r2SCAN+rVV10 predicts that BiRa3O3Br3 [Pnma] has an average volume per atom of 29.4 Å³/atom.
DFT (r2SCAN) gives PdMnLiGe [F-43m] an average volume per atom of 14.1 Å³/atom.
r2SCAN0 gives LiBeCl3 [C222] an average volume per atom of 20.8 Å³/atom.
r2SCAN+rVV10 gives MgCa2S3 [P-3m1] an average volume per atom of 21.0 Å³/atom.
DFT (r2SCAN) predicts that VBO4 [C222_1] has an average volume per atom of 13.7 Å³/atom.
DFT (r2SCAN) predicts that Au2InGa3 [Pn-3m] has an average volume per atom of 20.3 Å³/atom.
r2SCANh gives Al3Li3Se4S2 [Pna2_1] an average volume per atom of 22.1 Å³/atom.
r2SCAN+rVV10 gives monoclinic GeP [C2/m] an average volume per atom of 21.4 Å³/atom. Measurements on it find a volume of 20.75 Å³/atom (90 K, diffraction).
DFT (r2SCAN) predicts that PbNa3RbO3 [P2_1] has an average volume per atom of 21.3 Å³/atom.
DFT (r2SCAN) gives PaSrRbO4 [I4mm] an average volume per atom of 18.3 Å³/atom.
DFT (r2SCAN) predicts that W2VCP [Cmcm] has an average volume per atom of 12.3 Å³/atom.
DFT (r2SCAN) gives Sc2Mn3Co [C2/m] an average volume per atom of 15.5 Å³/atom.
DFT (PBE) gives W2Al [I4/mmm] an average volume per atom of 15.8 Å³/atom.
DFT (r2SCAN) gives MnCo4Se4 [P-42m] an average volume per atom of 19.4 Å³/atom.
DFT (PBE) predicts that YLi3Sb2 [P-3m1] has an average volume per atom of 21.3 Å³/atom.
r2SCAN+rVV10 gives RbCs2Te2 [R-3m] an average volume per atom of 48.2 Å³/atom.
r2SCAN+U gives Sn2NiNa2O6 [C2/m] an average volume per atom of 12.6 Å³/atom.
r2SCAN+rVV10 predicts that chalcopyrite AlCuTe2 has an average volume per atom of 27.0 Å³/atom.
r2SCAN+U predicts that Sr4VSb3O14 [Pmc21] has an average volume per atom of 13.4 Å³/atom.
DFT (r2SCAN) gives Zn2NiTi [Fm-3m] an average volume per atom of 13.1 Å³/atom.
DFT (r2SCAN) predicts that Co4FeTiSi2 [P4/mmm] has an average volume per atom of 11.3 Å³/atom.
DFT (r2SCAN) gives ZrAl4C4 [R3m] an average volume per atom of 11.8 Å³/atom.
r2SCAN+rVV10 predicts that InGeTe3 [R-3] has an average volume per atom of 31.8 Å³/atom.
DFT (r2SCAN) gives GaZnIrNi [R-3m] an average volume per atom of 12.9 Å³/atom.
DFT (r2SCAN) predicts that NiFeSb2 [Pmma] has an average volume per atom of 17.6 Å³/atom.
DFT (PBE) predicts that KMoF6 [P42/mcm] has an average volume per atom of 17.8 Å³/atom.
DFT (r2SCAN) predicts that FeMn3GeSb [Pmm2] has an average volume per atom of 16.4 Å³/atom.
r2SCAN+rVV10 gives AlAuS2 [Fdd2] an average volume per atom of 21.1 Å³/atom.
DFT (r2SCAN) gives PdRh3Na2B4 [C222] an average volume per atom of 14.1 Å³/atom.
DFT (r2SCAN) predicts that IrTiSr2O6 [C2/m] has an average volume per atom of 12.1 Å³/atom.
DFT (r2SCAN) gives PtIrLa2As2 [P-3m1] an average volume per atom of 22.4 Å³/atom.
r2SCAN+rVV10 gives Tc3Nb3Na2Te6 [P3_1] an average volume per atom of 24.6 Å³/atom.